{"compound": "LiTlPuCl6", "space_group": "P-31c", "method": "r2SCAN+rVV10", "net moment [μB per atom]": 0.4}
{"compound": "CaWF5", "space_group": "P2_1/c", "method": "r2SCAN+U", "net moment [μB per atom]": 0.4}
{"compound": "Cs2Pu3S6", "space_group": "C2/m", "method": "r2SCAN+rVV10", "net moment [μB per atom]": 1.3}
{"compound": "Li3PaPu2S6", "space_group": "C2/m", "method": "r²SCAN", "net moment [μB per atom]": 1.0}
{"compound": "TaMnPt6", "space_group": "P4/mmm", "method": "r²SCAN", "net moment [μB per atom]": 0.0}
{"compound": "ZrBr3", "space_group": "P6_3/mcm", "method": "r2SCAN+rVV10", "net moment [μB per atom]": 0.0}
{"compound": "CoSiF6·6H2O", "space_group": "P-1", "method": "r2SCAN+U+rVV10", "net moment [μB per atom]": 0.1}
{"compound": "Mn2Fe", "space_group": "I4/mmm", "method": "r²SCAN", "net moment [μB per atom]": 0.0}
{"compound": "TlNpS2F", "space_group": "P2_1/m", "method": "r2SCAN+rVV10", "net moment [μB per atom]": 0.6}
{"compound": "ZrCl3", "space_group": "C2/m", "method": "r2SCAN+rVV10", "net moment [μB per atom]": 0.0}
{"compound": "La4YSn3", "space_group": "I4/mcm", "method": "r²SCAN", "net moment [μB per atom]": 0.2}
{"compound": "Li2CuO2", "space_group": "Immm", "method": "r²SCAN", "net moment [μB per atom]": 0.0, "expt.": "saturation moment per atom = 0.198 μB (single crystal, in a saturating field, 1.45 K, pulsed-field magnetization to 60 T)"}
{"compound": "VRh5Zn2", "space_group": "I4/mmm", "method": "r²SCAN", "net moment [μB per atom]": 0.0}
{"compound": "UCrGa2", "space_group": "P21/m", "method": "r²SCAN", "net moment [μB per atom]": 0.0}
{"compound": "LaYSc3", "space_group": "C2/m", "method": "r²SCAN", "net moment [μB per atom]": 0.0}
{"compound": "Na2ZnCoF7", "space_group": "Imma", "method": "r2SCAN+U", "net moment [μB per atom]": 0.0}
{"compound": "CePt5", "space_group": "P6/mmm", "method": "r²SCAN", "net moment [μB per atom]": 0.0}
{"compound": "K2LaPuS4", "space_group": "P2/m", "method": "r2SCAN+rVV10", "net moment [μB per atom]": 0.6}
{"compound": "Mo2Co3Ir3", "space_group": "Amm2", "method": "r²SCAN", "net moment [μB per atom]": 0.0}
{"compound": "Fe5Co6Rh", "space_group": "Cmmm", "method": "r²SCAN", "net moment [μB per atom]": 2.2}
{"compound": "Li2ScPuSe4", "space_group": "P2/m", "method": "r²SCAN", "net moment [μB per atom]": 0.6}
{"compound": "Sc7Rh2Te2", "space_group": "Imm2", "method": "r²SCAN", "net moment [μB per atom]": 0.0}
{"compound": "La4ScMg", "space_group": "P4/mmm", "method": "r²SCAN", "net moment [μB per atom]": 0.0}
{"compound": "Li3AgPu2Se6", "space_group": "C2/m", "method": "r²SCAN", "net moment [μB per atom]": 0.0}
{"compound": "ScIr3B2", "space_group": "P6/mmm", "method": "r²SCAN", "net moment [μB per atom]": 0.0}
{"compound": "Fe2Pd4Pt", "space_group": "Immm", "method": "r²SCAN", "net moment [μB per atom]": 0.0}
{"compound": "Na5MoO5", "space_group": "C2/m", "method": "r2SCAN+U", "net moment [μB per atom]": 0.0}
{"compound": "La8PtAs3Te4", "space_group": "R-3m", "method": "r2SCAN+rVV10", "net moment [μB per atom]": 0.1}
{"compound": "U3Co3Sb4", "space_group": "I-43d", "method": "r²SCAN", "net moment [μB per atom]": 0.3}
{"compound": "Gd2USe5", "space_group": "Pnma", "method": "r²SCAN", "net moment [μB per atom]": 0.0}
{"compound": "RbKMnF6", "space_group": "F-43m", "method": "r2SCAN+U", "net moment [μB per atom]": 0.3}
{"compound": "KCoScBr6", "space_group": "C2", "method": "r2SCAN+U+rVV10", "net moment [μB per atom]": 0.0}